First-principles data

Q: What does DFT (r2SCAN) give for SrZn3Ga in I4mm?
A: The DOS within ~0.2 eV of E_F is 0.407 states/eV per atom.

Q: What does DFT (r2SCAN) give for BaSr₃Mg₂SbAs₃ in Cm (remark: doubtful)?
A: The electron band mass is 0.20 m0.

Q: What does r2SCAN+D3(BJ) give for BiRhI₆ in C2 (remark: without LO-TO splitting)?
A: The highest Γ-point phonon frequency is 199 cm-1.

Q: What does SCAN+rVV10 give for AgAlS₂ (silver aluminum disulfide) in P3m1 (+0.5% isotropic strain within the (101̄0) plane)?
A: The volume is 18.1 A^3/atom.
In the lab, unstrained AgAlS2 (P3m1) shows a volume of 18.14 Å³/atom (diffraction).

Task: estimate the DFT (r2SCAN) result for Ba2CaTe3 in P-3m1.
Answer: ΔH_f -2.03 eV/atom

Task: estimate the DFT (PBEsol) result for LaNiGe₂Sn in I4mm (using the LaPtGe₂Sn cell parameters).
Answer: DOS within ~0.2 eV of E_F 0.298 states/eV per atom

Q: What does PET-OMat-S+D3(BJ) (machine-learned potential) give for GaAl₃N₃P in Amm2 (-1.5% uniaxial deformation along [010])?
A: The volume is 12.6 A^3/atom.

Q: What does hybrid DFT (HSE06) give for NbMoPd in P4/nmm?
A: The volume is 16.0 A^3/atom.

Q: What does hybrid DFT (HSE06) give for HfZrSn in I4mm?
A: The calculated band-gap energy is 0.00 eV.

Q: What does HISS give for Zn2SnTe2Se2 in P2 (at 2 GPa)?
A: The calculated direct gap E_g,dir is 0.924 eV.

Task: estimate the r2SCAN+SOC result for SrCuPtSn₂ in I4̄m2 (using the SrCuPtGe₂ cell parameters).
Answer: calculated band-gap energy 0.00 eV

Task: estimate the DFT (r2SCAN) result for YBO₂Se in Cmc2₁.
Answer: electron band mass 1.35 m0

Task: estimate the DFT (r2SCAN) result for TaPt in P4/mmm.
Answer: ΔH_f -0.69 eV/atom

Task: estimate the r2SCAN+D3(BJ) result for TiSnPtS₆ in R3 (under 4 GPa pressure).
Answer: frequency of the lowest Γ-point optical mode (negative values denote imaginary frequencies) -59.95 cm-1

Q: What does revM11 give for RbLiCaTe₂ in I4̄m2?
A: The calculated band-gap energy is 7.30 eV.

Q: What does PET-OMAD-S (machine-learned potential) give for Lu5InWO12 in P1?
A: The volume is 12.8 A^3/atom.

Q: What does WC give for Pb₂TiZrO₆ in P4mm (remark: doubtful: it includes the strain energy of another functional's geometry)?
A: The ΔH_f is -2.53 eV/atom.

Q: What does r2SCAN+D3(BJ)-ATM give for Ag₃NbS₂TeSe in Cm (-2% isotropic strain within the (001) plane)?
A: The average electronic part of the relative permittivity is 5.631 and the isotropically averaged refractive index n(λ → ∞) is 2.373.

Task: estimate the WC result for CsCdP in P6̄m2.
Answer: volume 31.5 A^3/atom

Task: estimate the DFT (PBEsol) result for B19 MoRh in Pmma (+2.4% uniaxial deformation along [010], cell otherwise fixed).
Answer: mean NN distance 2.698 Å, smallest first-neighbour distance of rhodium 2.698 Å and longest Rh–X distance (X = first-shell neighbor) 2.786 Å

Task: estimate the hybrid DFT (HSE06) result for ErZrTi₂P₂ in I4mm (remark: doubtful).
Answer: volume 17.6 A^3/atom

Task: estimate the MS1 result for LaPdGe in P6₃/mmc.
Answer: DOS within ~0.2 eV of E_F 0.956 states/eV per atom

Task: estimate the GW (G0W0 from r2SCAN) result for ordered In₀.₅Sc₀.₅N in I4̄2d.
Answer: calculated band-gap energy 2.75 eV

Task: estimate the DFT (PBEsol) result for Ag₂AsGaO₄ in P3̄m1.
Answer: volume 12.9 A^3/atom

Q: What does DFT (r2SCAN) give for SiGe in P-4m2?
A: The volume is 21.3 A^3/atom.

Q: What does hybrid DFT (HSE06) give for Rb₂ThPbSeS₃ in Pm (remark: without LO-TO splitting)?
A: The highest Γ-point phonon frequency is 276 cm-1.

Q: What does hybrid DFT (HSE06) give for ScGaF6 in Fm-3m?
A: The electron band mass is 0.62 m0.

Task: estimate the HISS+SOC result for La₃CoSn in Pm3̄m.
Answer: DOS within ~0.2 eV of E_F 0.573 states/eV per atom, Hill shear modulus 27.42 GPa, VRH Young's modulus 70.27 GPa, elastic stiffness constant C11 76.53 GPa, elastic stiffness constant C12 42.07 GPa and elastic stiffness constant C44 37.43 GPa

Q: What does DFT (PBEsol) give for BaCu₄As₂ in Cmmm (+2.4% isotropic strain within the (100) plane)?
A: The DOS within ~0.2 eV of E_F is 0.381 states/eV per atom and the average in-plane normal stress (+ tensile, − compressive) is 3.160 GPa.

Q: What does AM05 give for Ba2AuAs in Fm-3m?
A: The ΔH_f is -1.02 eV/atom.

Q: What does hybrid DFT (HSE06) give for BaCa₃MgTe₅ in Cm (remark: doubtful)?
A: The electron band mass is 0.35 m0.

Q: What does PET-OMAD-S (machine-learned potential) give for Mg2Cd3S5 in R3m (+1.5% biaxial strain in the (0001) plane)?
A: The energy difference ΔE with respect to the unstrained lattice is 3.239 meV per atom and the average in-plane normal stress (+ tensile, − compressive) is 1.411 GPa.